First-principles data

PbMo6S8 (R-3), compare: mixture; RPBE; GGA-RPBE atomic volume 20.03 A^3/atom; ΔE<sub>f</sub> (RPBE) -0.612 eV/atom; maximum local magnetic moment (RPBE) 0.00 Bohr magnetons; vs measured: volume 18.63 Å³/atom (diffraction)
ZrPtGe (Pnma, #62), compare: structure; RPBE; GGA-RPBE atomic volume 17.71 A^3/atom; ΔE<sub>f</sub> (RPBE) -0.966 eV/atom; vs measured: volume 16.91 Å³/atom (295 K, diffraction)
Ta3N5 (Cmcm), compare: mixture; RPBE; GGA-RPBE atomic volume 13.19 A^3/atom; ΔE<sub>f</sub> (RPBE) -0.891 eV/atom; vs measured: volume 12.73 Å³/atom (diffraction), formation enthalpy -849.8 kJ/mol, or -1.101 eV/atom (powder, high-temperature oxide melt drop solution calorimetry)
TiRe<sub>4</sub>OsN<sub>2</sub> (P-3m1, #164), compare: mixture; RPBE; GGA-RPBE atomic volume 12.42 A^3/atom; ΔE<sub>f</sub> (RPBE) -0.315 eV/atom